First-principles data

1. MoS<sub>4</sub>Zr (Pmmn), 2D sheet, 2L: DFT (LDA) DOS within ~0.2 eV of E<sub>F</sub> 0.612 states/eV per atom
2. MgO<sub>3</sub>Zn<sub>2</sub> (Pmm2), silver substituting for zinc (site 3 of 3), 12.5% Ag-doped: DFT-r2SCAN a 3.240 angstrom, b-axis lattice constant 9.724 angstrom, lattice constant c 4.608 angstrom, average bond length at the dopant site (4 nearest neighbors) 2.207 angstrom, volumetric strain based on volume per atom 2.518 %
3. CTaW (P3m1), neutral missing tungsten atom, 27 atoms per supercell, pure elements as reference: PET-OMat-S (machine-learned potential) energy of formation 2.92 eV
4. hawleyite (cadmium sulfide), (110) face, 8.4 Å thick layer: DFT-PBE E<sub>vac</sub> − E<sub>VBM</sub> 6.02 eV; vs lab value: CdS (phase not stated): ionisation energy 6.7 eV (single crystal, (110) face, 1x1 surface)
5. Sn<sub>3</sub>N<sub>4</sub> (tin nitride) (P31c), germanium substituting for tin (site 1 of 2), 1/12 substitution: DFT-PBEsol energy of substitution -0.63 eV
6. Zr2Fe (I4/mcm), (101) surface, 10.4 Å film: DFT-r2SCAN DOS within ~0.2 eV of E<sub>F</sub> 1.045 states/eV per atom
7. B<sub>2</sub>Ru<sub>2</sub>Th (Fddd): r2SCAN+SOC DOS within ~0.2 eV of E<sub>F</sub> 0.286 states/eV per atom
8. Ge<sub>5</sub>SiTa<sub>3</sub>(001) (C2), 6.7 Å thick layer: DFT-r2SCAN DOS within ~0.2 eV of E<sub>F</sub> 0.621 states/eV per atom
9. spinel zinc gallate, neutral antisite gallium on the zinc sublattice, simulation box of 28 atoms: DFT-r2SCAN mean outward NN displacement Δr around the defect -0.052 angstrom, maximum host-atom displacement 0.053 angstrom
10. C<sub>2</sub>TiV(10-10) (R-3m), 5.2 Å thick layer: SevenNet-l3i5 (machine-learned potential) surface energy 3.42 J/m^2
11. CGeSiSn(11-20) (P3m1), 3.7 Å thick layer: DFT-PBEsol EA 4.09 eV
12. Co<sub>2</sub>Fe<sub>3</sub>Pt (P4/mmm): DFT (LDA) DOS within ~0.2 eV of E<sub>F</sub> 0.769 states/eV per atom, spin polarization near E<sub>F</sub> -55.05 %, maximum atom-resolved spin moment 2.849 Bohr magnetons
13. CSi<sub>5</sub> (P3m1): MACE-MPA-0 (machine-learned potential) volume 17.0 Å³/atom
14. YNi2B2C (I4/mmm), (100) surface, 5.3 Å film: DFT-PBEsol DOS within ~0.2 eV of E<sub>F</sub> 0.524 states/eV per atom
15. NiRuSiSn(100) (Pmn2<sub>1</sub>), 3.7 Å thick layer: DFT-r2SCAN surface energy 1.36 J/m^2
16. Ge<sub>2</sub>Pt<sub>3</sub>(100) (Cmcm), 7.1 Å thick layer: DFT-PBE surface energy 1.00 J/m^2
17. SnSTe (P3m1), sheet, 1 layer: r2SCAN+D3(BJ) (remark: doubtful) electron work function 5.66 eV
18. GaIn<sub>2</sub>Sb<sub>3</sub>(010) (Imm2), 13.5 Å thick layer: DFT-r2SCAN calculated lowest direct band-gap energy E<sub>dir</sub> 0.612 eV
19. BaSrTi2O6 (Pm), Fe substituting for Ti, 1 in 8: DFT-HSE06 (remark: doubtful) calculated widest gap in the density of states around E<sub>F</sub> 2.402 eV; vs lab value: Ba0.5Sr0.5TiO3 (alloy, Pm-3m): optical gap 3.96 eV (film)
20. ordered GaAs<sub>0.5</sub>Sb<sub>0.5</sub> (Pmm2), germanium substituting for arsenic (site 1 of 2), 1/6 substitution: DFT-PBEsol (remark: doubtful: it includes the strain energy of another functional's geometry) energy of substitution 0.74 eV
21. rock salt indium phosphide (Fm-3m), neutral antisite indium on the phosphorus sublattice, simulation box of 32 atoms: DFT-r2SCAN mean outward NN displacement Δr around the defect 0.190 angstrom, maximum host-atom displacement 0.190 angstrom
22. epsilon-Ag<sub>3</sub>Sn (Pmmn): DFT-PBEsol a 4.787 angstrom, b-axis lattice constant 5.923 angstrom, lattice constant c 5.124 angstrom, ρ<sub>calc</sub> 10.11 g/cc, average distance from each atom to its closest neighbor 2.918 angstrom, shortest interatomic distance 2.910 angstrom; vs lab value: a = 4.78, b = 5.968, c = 5.184 Å (diffraction, on the paper's own axes), density 9.93 g/cm³ (Cu3Ti type (oP8))
23. CGe<sub>4</sub>Sn(11-20) (P3m1), 3.9 Å thick layer: DFT-r2SCAN calculated E<sub>gap</sub> 0.00 eV
24. AuZr<sub>2</sub>(100) (I4/mmm), 5.0 Å thick layer: DFT-PBE DOS within ~0.2 eV of E<sub>F</sub> 1.419 states/eV per atom